Computed values

[PBEsol] Mo2STe7W2 (P3m1), Sn at the W position (next to 6 Te), substitution level 1/6 (remark: doubtful: it includes the strain energy of another functional's geometry): substitution energy E_sub = 2.6 eV
[HSE06] Hg3MgSTe3 (Pm): ΔE_f = -0.4 eV/atom
[SG4] titanium cobalt ruthenium silicide Ti3Co2RuSi3 (Amm2): V/N = 13 Å3/atom
[PBEsol] rubidium silver chromium chloride Rb2AgCrCl6 (R-3), Br at the Cl position, substitution level 1/18: net spin magnetization integrated over the cell = 9 μ_B, max. atomic spin moment m_s = 2.772 μ_B
[LDA] Na4S3SeSr2 (Cm) (remark: doubtful: it includes the strain energy of another functional's geometry): ΔE_f = -1.6 eV/atom
[HSE06] hexagonal perovskite Ba3LaO9Ru2: computed largest eigenvalue gap in the neighborhood of the Fermi level = 1.435 eV, computed E_gap (HOMO-LUMO) = 0.000 eV, max. atomic spin moment m_s = 1.055 μ_B [measured: ordered moment 1.4 μB (6-layer polytype, for Ru, 1.6 K, neutron powder diffraction)]
[vdW-DF3-opt1] gallium nitride GaN, (110) surface slab, ca. 8 Å thick, outermost gallium exchanged for scandium: ionization energy = 3.3 eV
[r2SCAN] Hf2Zr2O (P4/mmm), neutral Hf vacancy (12-fold site), 40-atom cell, from the pure elements: defect formation enthalpy ΔH_f = 2.8 eV
[optPBE-vdW] Au-Ag-Cu compound Au5Ag6Cu (Immm), neutral Ag vacancy defect (next to 4 Ag, 6 Au and 2 Cu), 36-atom simulation cell: density of states N(E) averaged over approximately E_F ± 0.4 eV = 0.269 states/eV per atom
[SOGGA11] Zr-Fe-Ni compound Zr2FeNi9 (P4/mmm), neutral antisite Zr on the Ni sublattice (site 4 of 4), 48-atom simulation cell: density of states N(E) averaged over approximately E_F ± 0.4 eV = 0.590 states/eV per atom, spin polarization near the Fermi level = -27.28 %, net spin magnetization integrated over the cell = 16.35 μ_B, max. atomic spin moment m_s = 2.873 μ_B
[optB86b-vdW] Pd2Au2Ag3 (C2/m), (100) surface, 8.8 Å film (remark: doubtful: it includes the strain energy of another functional's geometry): surface energy σ = 1.6 J m⁻²
[HSE06] orthorhombic CsIO4 (Pnma): V/N = 22 Å3/atom [measured: volume 21.20 Å³/atom (diffraction)]
[r2SCAN] AlB2-type YB2 (P6/mmm), Rh substituting for Y, 1 in 8: substitution energy E_sub = 1.5 eV
[r2SCAN+SOC] Nb2Cu (I4/mcm): V/N = 16 Å3/atom
[PBEsol] SrTlO2Br (P21/m): lowest optical-branch frequency at the BZ center (negative for an imaginary mode) = 50.85 1/cm, direction-averaged optical dielectric constant = 3.805, directionally averaged long-wavelength refractive index = 1.951
[r2SCAN] tetragonal GeO2, Pb at the Ge position, substitution level 1/8 (remark: doubtful): substitution energy E_sub = 3.9 eV